Calculated properties

Compound; Symmetry; Case; Method; Remark; Result; lab value
AlGa₂PAs₂; I4̄m2, No. 119; (001) plane strained biaxially by +3%, remaining dimensions unchanged; DFT (PBE); -; lowest optical phonon at the zone centre (negative if imaginary) 83.65 cm⁻¹; -
GaCuC; F4̄3m, No. 216; -; PET-OMAD-S (machine-learned potential); doubtful: the cell is unstable against strain in DFT; "elastic constant C11 266.2 GPa; elastic constant C12 147.3 GPa; elastic constant C44 -216.4 GPa"; -
NbTi₇N₈; C2/m, No. 12; uniaxial [100] strain of -2%; PET-OMAD-S (machine-learned potential); -; volume 9.4 Å³ per atom; -
ordered Ga₀.₅Al₀.₅As₀.₅Sb₀.₅; R3m, No. 160; -; GW (G0W0@PBE); -; calculated band gap 0.96 eV; -
tungsten mononitride; P6₃mc, No. 186; -; DFT (PBEsol); -; volume 11.6 Å³ per atom; WN (P-6m2): volume = 10.23 Å³/atom (diffraction)
Al₂ZnP₂I₂; C2, No. 5; +1% isotropic strain within the (001) plane; DFT (PBE); -; mean electron mass 0.46 electron masses; -
Ta2O5; Pmmn; +0.75% biaxial strain in the (001) plane; DFT (PBE); -; calculated band gap 1.97 eV; unstrained Ta2O5 (Amm2): band gap = 4.0 eV (powder, diffuse reflectance)
ordered Cs₀.₅Li₀.₅PbCl₃; P4/mmm, No. 123; at 3 GPa; DFT (PBE); -; volume 32.8 Å³ per atom; -
TaNbS5; P2/m; -; DFT-LDA; -; volume 23.4 Å³ per atom; -
ordered Mg₀.₇₅Hg₀.₂₅S₀.₂₅Te₀.₇₅; Pmm2, No. 25; -; vdW-DF2; -; hole mass (harmonic mean over directions) 0.343 m_e; -
Cd₄BeSe₂Te₃; Cm, No. 8; uniaxial [001] strain of +2%; DFT (PBEsol); -; "energy relative to the unstrained cell 1.144 meV/atom; uniaxial stress, positive in tension 0.679 GPa"; -
Mn₃ZnAg₂O₈; R3̄m, No. 166; -; PBE+U; -; net moment 0.64 μB per atom; -
ordered W₀.₅Mo₀.₅S₁.₅Se₀.₅; Cm, No. 8; shear strain of +2.25% between the [001] and [010] directions; PBE+D3(BJ); -; "energy relative to the unstrained cell 2.522 meV/atom; shear stress 2.001 GPa"; -
MgGeAs2; I-42d; on the lattice of MgSiAs2; HSE06@PBE; -; calculated band gap 1.59 eV; -
Cd₂MgSSe₂; P3̄m1, No. 164; -; DFT (PBEsol); doubtful: the gap is so narrow that the bands may be inverted; hole mass (harmonic mean over directions) 0.382 m_e; -
CaPd2Ge2; I4/mmm; -; PET-OMAD-S (machine-learned potential); -; volume 18.4 Å³ per atom; -
Cu₃IrNb₄; P4/mmm, No. 123; -; MACE-MPA-0 (machine-learned potential); -; elastic constant C44 93.19 GPa; -
ordered In₀.₅GaAl₀.₅O₃; R3, No. 146; -; DFT (PBEsol); -; energy of formation -2.15 eV per atom; -
NbCrHfN₃; I4mm, No. 107; at the lattice parameters of HfTiNbN₃; LAK; -; net moment 0.39 μB per atom; -
KSbS₂; R3̄m, No. 166; -; TPSS; -; volume 26.5 Å³ per atom; -
PbLiN; P4₂/mmc, No. 131; -; DFT (PBEsol); -; energy of formation 0.16 eV per atom; -
Al₃Mn₆ZrAs₃; P6̄m2, No. 187; -; DFT-LDA; -; net moment 0.81 μB per atom; -
Pb3CGe2; I-4m2; -; DFT-LDA; without LO-TO splitting; top optical phonon 403 cm⁻¹; -
AlFe₂BiO₆; R3, No. 146; -; r2SCAN meta-GGA; -; calculated band gap 1.30 eV; -